{"compound": "3C-carborundum (110) surface", "space_group": "F-43m", "system": "10.8-Å-thick slab passivated with hydrogen", "method": "r2SCAN meta-GGA", "remark": "doubtful: it includes the strain energy of another functional's geometry", "surface energy relative to the bulk and H2 molecules [J/m²]": -0.032}
{"compound": "FeB-type titanium monosilicide (001) surface", "space_group": "Pnma", "system": "10.0 Å slab", "method": "DFT (PBE)", "surface energy [J/m2]": 2.4}
{"compound": "AlIn2GaO6", "space_group": "R3", "method": "MACE-MPA-0+D3(BJ) (machine-learned potential)", "elastic Debye temperature [K]": 541.9}
{"compound": "Si₃Ge₃N₈", "space_group": "C2", "method": "PBE+D2", "remark": "doubtful: it includes the strain energy of another functional's geometry", "formation energy [eV/atom]": -0.6}
{"compound": "Ba₂CaHf₂ZrO₉", "space_group": "Amm2", "method": "DFT (PBE)", "mean distance from Zr to its 6 nearest neighbours [Å]": 2.101}
{"compound": "HfO2", "space_group": "P42/nmc", "system": "(100) surface, 3.5 Å film", "method": "DFT-LDA", "surface energy [J/m2]": 1.2}
{"compound": "Al₄As₃P", "space_group": "P-43m", "method": "GFN1-xTB (tight binding)", "volume [Å³/atom]": 22}
{"compound": "VNbSe₄", "space_group": "P-6m2", "system": "neutral Nb monovacancy, 24-atom simulation cell", "method": "PBE+D3(BJ)", "density of states within about 0.4 eV of the Fermi level [states/eV per atom]": 0.539, "spin polarisation near the Fermi level [%]": -14.02, "net spin moment of the cell [μB]": 3.127, "largest spin moment on one atom [μB]": 0.814}
{"compound": "bcc elemental iron (111) surface", "system": "9.8 Å slab", "lab value": "Fe (δ, Im-3m): mean surface energy = 2.08 J/m² (polycrystal)", "method": "DFT (PBE)", "surface energy [J/m2]": 2.8}
{"compound": "SnSi₂Ge₃ (100) surface", "space_group": "I-4m2", "system": "4.1-Å-thick slab passivated with hydrogen", "method": "DFT-LDA", "electron affinity [eV]": 3.1}
{"compound": "KCu3S2", "space_group": "C2/m", "lab value": "band gap = 1.46 eV (powder, UV-vis absorption)", "method": "GLLB-SC", "computed band gap [eV]": 1.7}
{"compound": "ScIn2GaO6", "space_group": "R3", "system": "Si substituting for Ga, 1 in 4", "method": "MACE-MPA-0 (machine-learned potential)", "substitution energy [eV]": -1.6}
{"compound": "PbSiGe₂", "space_group": "P3m1", "system": "neutral Pb-on-Ge antisite (next to 3 Ge and 1 Si), 36-atom cell, chemical potentials of the pure elements", "method": "DFT (PBEsol)", "formation energy [eV]": 0.6}
{"compound": "Hf₂Zr₂C₃N", "space_group": "R3m", "system": "neutral C-on-N antisite, 32-atom cell, chemical potentials of the pure elements", "method": "PET-MAD-S 1.6 (machine-learned potential)", "formation energy [eV]": 2.0}
{"compound": "InSbSe₃", "system": "nanosheet", "method": "LAK", "electron affinity [eV]": 5.0}
{"compound": "Al₅GaSe₃S₃", "system": "nanosheet", "method": "DFT-LDA", "remark": "doubtful: it includes the strain energy of another functional's geometry", "energy of mixing from Ga2SeS and Al2SeS as such sheets [meV/atom]": 3.715}
{"compound": "alpha-NaHg (001) surface", "system": "5.4 Å slab", "method": "DFT-LDA", "density of states within about 0.2 eV of the Fermi level [states/eV per atom]": 0.413}
{"compound": "BiSbSTe₂", "system": "Pb replacing Bi in a sheet, 1 in every 4 substituted", "method": "DFT (PBEsol)", "work function [eV]": 5.3}
{"compound": "WMo3Se4Te4", "space_group": "P-6m2", "method": "rev-vdW-DF2", "elastic constant C33 [GPa]": 49.50, "elastic constant C44 [GPa]": 18.68, "Poisson's ratio (Hill average)": 0.204}
{"compound": "Y₂Ge₂Te₅", "space_group": "P-3m1", "system": "Sn replacing Ge, 1 in every 8 substituted", "method": "rVV10", "lattice constant a [Å]": 4.381, "lattice constant c [Å]": 17.62, "mean distance from the doped site to its 6 nearest neighbours [Å]": 3.169, "change in volume per atom [%]": 1.104}
{"compound": "Sc₄AlN₅", "space_group": "C2/m", "method": "PET-OMAD-S (machine-learned potential)", "shear modulus (Hill average) [GPa]": 156.3, "Young's modulus (Hill average) [GPa]": 375.3, "Poisson's ratio (Hill average)": 0.200, "longitudinal speed of sound in a polycrystal [km/s]": 9.810, "transverse speed of sound in a polycrystal [km/s]": 6.005, "elastic Debye temperature [K]": 898.4}
{"compound": "CsAsF₆ (caesium hexafluoroarsenate)", "space_group": "R-3", "system": "(11-20) surface, 3.7 Å slab", "method": "r2SCAN meta-GGA", "surface energy [J/m2]": 0.1}
{"compound": "SnSiO₄ (100) surface", "space_group": "P-42₁m", "system": "9.1 Å slab", "method": "PBE0@PBE", "ionization potential [eV]": 9.1}
{"compound": "SnGeO₄", "space_group": "P2₁/c", "method": "HSE06@PBE", "computed band gap [eV]": 2.8}
{"compound": "CoNiTi₂O₆", "space_group": "R3", "system": "Fe replacing Co, 1 in every 4 substituted", "method": "DFT (PBE)", "lattice constant a [Å]": 5.073, "lattice constant c [Å]": 13.91, "mean distance from the doped site to its 6 nearest neighbours [Å]": 2.088, "change in volume per atom [%]": 0.138}
{"compound": "Y₂BNBr₂", "system": "O replacing N in a sheet, 1 in every 4 substituted", "method": "DFT (PBE)", "work function [eV]": 4.5}
{"compound": "EuSrAsI", "space_group": "R3m", "method": "DFT (PBEsol)", "largest spin moment on one atom [μB]": 6.600}
{"compound": "WMoS₂Te₂", "space_group": "Cm", "method": "PET-OMAD-S+D3(BJ) (machine-learned potential)", "volume [Å³/atom]": 19}
{"compound": "TaGe₂Sb", "space_group": "R3m", "method": "DFT (PBEsol)", "lattice constant a [Å]": 3.671, "lattice constant c [Å]": 20.73, "density [g/cm³]": 9.221, "mean distance to the nearest neighbour [Å]": 2.635, "shortest distance between two atoms [Å]": 2.543}
{"compound": "TiTaSi₂", "space_group": "Immm", "method": "DFT (PBEsol)", "lattice constant a [Å]": 3.538, "lattice constant b [Å]": 4.467, "lattice constant c [Å]": 7.493}
{"compound": "alpha-gallia (0001) surface", "space_group": "R-3c", "system": "4.5 Å slab", "lab value": "Ga2O3 (β): electron affinity = 4 eV (bulk)", "method": "HSE06@PBE", "electron affinity [eV]": 3.3}
{"compound": "TiVO₄ (010) surface", "space_group": "Cmmm", "system": "13.2 Å slab", "method": "r2SCAN meta-GGA", "remark": "doubtful: it includes the strain energy of another functional's geometry", "surface energy [J/m2]": 0.4}